DFT results

ordered Ge1.5Sn1.5N4 in P-6
functional: PBE0
calculated minimum direct energy gap: 2.556 eV

magnesium cadmium mercury telluride (Mg2CdHgTe4) in Cm, ε_biax = +1.5% in the (001) plane
functional: HSE06@PBE
calculated minimum direct energy gap: 1.665 eV

ordered Sn0.5Ge2.5N4 in F-43m, +0.8% strain applied along the [001] axis
functional: DFT-PBE
calculated minimum direct energy gap: 1.382 eV

CsCl-type cesium auride in Pm-3m, pressurized to 4 GPa
functional: HSE06@PBE
calculated minimum direct energy gap: 1.190 eV

Sn2SSe3 in P3m1
functional: DFT-HSE06
calculated minimum direct energy gap: 1.621 eV

Hg2ClI in I4mm, +2% uniaxial strain along [110]
functional: DFT (LDA)
calculated minimum direct energy gap: 2.289 eV

rubidium platinum sulfide (RbPt2S3) in R-3m
functional: DFT-PBEsol
calculated minimum direct energy gap: 1.238 eV

Ge1 Se1 Sn1 Te1 in R3m, ε_biax = -0.5% in the (11-20) plane
functional: PBE0@PBE
calculated minimum direct energy gap: 1.042 eV

orthorhombic lithium indium selenide, -3% equibiaxial strain in (010), other strain components zero
functional: PBEsol+D3
calculated minimum direct energy gap: 1.735 eV
measured: unstrained LiInSe2 (Pna21): band gap 2.83 eV (298 K)

PbFCl-type zirconium oxysulfide, ε_biax = +2% in the (001) plane
functional: GW (G0W0@PBE)
calculated minimum direct energy gap: 1.956 eV

ordered MgS0.875Se0.125 in P3m1
functional: RPBE
calculated minimum direct energy gap: 3.158 eV

ordered Mg0.75Cd0.25Te in P-43m
functional: DFT (LDA)
calculated minimum direct energy gap: 1.942 eV
measured: Mg0.75Cd0.25Te (alloy, F-43m): band gap 2.8 eV (film)

PbHgSSe in R3m
functional: PW91
calculated minimum direct energy gap: 0.993 eV

H2 Mg1 Mo1 O5 in P-1, +2% strain along [001], no Poisson relaxation
functional: PBE0@PBE
calculated minimum direct energy gap: 6.667 eV

Al2PAs in Pm
functional: PBE0
calculated minimum direct energy gap: 2.722 eV

Ge2 Sc2 Te5 in P-3m1
functional: rev-vdW-DF2
calculated minimum direct energy gap: 0.779 eV

barium zirconium tin oxide (Ba3Zr2SnO9) in P4/mmm, pressurized to 4 GPa
functional: HSE06@PBE
calculated minimum direct energy gap: 4.822 eV

ordered Sn0.5Ge0.5Te in Cm, ε_biax = +2.25% in the (001) plane
functional: TPSS
remark: doubtful: the gap is so narrow that the bands may be crossed or inverted
calculated minimum direct energy gap: 0.314 eV

magnesium tin nitride (MgSnN2) in R3m
functional: DFT-HSE06
calculated minimum direct energy gap: 0.731 eV
measured: MgSnN2 (alloy, Fm-3m): band gap 2.3 eV

potassium lanthanum titanium oxide (KLaTi2O6) in Pmm2, +2.4% strain applied along the [001] axis
functional: DFT (LDA)
calculated minimum direct energy gap: 2.522 eV

tungsten ditelluride (WTe2), freestanding sheet, biaxial in-plane strain ε = -1%
functional: DFT-r2SCAN
calculated minimum direct energy gap: 1.234 eV

lanthanum yttrium oxide (LaYO3) in P3m1, ε_biax = +1.5% in the (10-10) plane
functional: HSE06@PBE
calculated minimum direct energy gap: 6.246 eV

ordered Ga0.75Al0.25As in Pm, ε_biax = +1% in the (001) plane
functional: DFT-PBE
calculated minimum direct energy gap: 0.724 eV
measured: Ga0.75Al0.25As (alloy, F-43m): band gap 1.81 eV (film, 300 K, direct, reflectivity)

barium titanium tin oxide (BaTi2SnO6) in Fm-3m, at the lattice parameters of PbTi2SnO6
functional: DFT-PBE
calculated minimum direct energy gap: 1.616 eV

moissanite-6H (silicon carbide)
functional: DFT-PBEsol
calculated minimum direct energy gap: 3.026 eV
measured: SiC (3C, F-43m): smallest direct gap 5.8 eV (X5v-X1c critical point transition, assigned with band calculation, reflectivity)

Lu1 O7 Sc1 Si2 in C2, ε_biax = +3% in the (001) plane
functional: DFT-r2SCAN
calculated minimum direct energy gap: 5.118 eV

barium strontium hafnium oxide (BaSrHf2O6) in P4/mmm
functional: DFT-PBE
calculated minimum direct energy gap: 4.079 eV

lithium cadmium zinc phosphide (Li2CdZnP2) in R3m, +2% equibiaxial strain in (0001), other strain components zero
functional: HSE06@PBE
calculated minimum direct energy gap: 1.628 eV

indium gallium aluminum oxide (In2GaAlO6) in R3
functional: HSE06@PBE
calculated minimum direct energy gap: 3.787 eV

strontium tin hafnium oxide (SrSnHf2O6) in P4/mmm, pressurized to 4 GPa
functional: HSE06@PBE
calculated minimum direct energy gap: 4.171 eV

tungsten(VI) oxide (WO3) in P4/nmm, ε_biax = -1.5% in the (110) plane
functional: DFT-PBE
calculated minimum direct energy gap: 0.614 eV
measured: unstrained WO3 (P21/c): smallest direct gap 3.5 eV (direct optical gap, photoelectrochemical)

SrIn2SbP in P63mc, +1% uniaxial strain along [0001]
functional: TASK
calculated minimum direct energy gap: 0.607 eV